First-principles data

| crystal | symmetry | system | method | volume [Å³/atom] | measured |
|---|---|---|---|---|---|
| Mg3Sb2As2P2 | Cmm2 | 1/1 SL | vdW-DF-cx | 27.4 | - |
| Pb4S2SeTe | Pm | - | GGA-PBEsol | 28.8 | - |
| CoNiSi4 | R-3m | - | MACE-MPA-0 (machine-learned potential) | 13.1 | - |
| Sn4S4Se3Te | P3m1 | - | PBE+D3(BJ) | 24.5 | - |
| SrMgZnN2 | P2/c | 2/2 SL | GGA-PBE | 14.2 | - |
| wurtzite HgSe | - | - | PET-OMAD-S+D3(BJ) (machine-learned potential) | 27.9 | HgSe (F-43m): volume 28.07 Å³/atom (diffraction) |
| PdPtBiSn | P3m1 | 1 + 1 superlattice | PET-OMAD-S (machine-learned potential) | 21.1 | - |
| Ga4SbAs3 | P3m1 | - | GGA-PBEsol | 24.1 | - |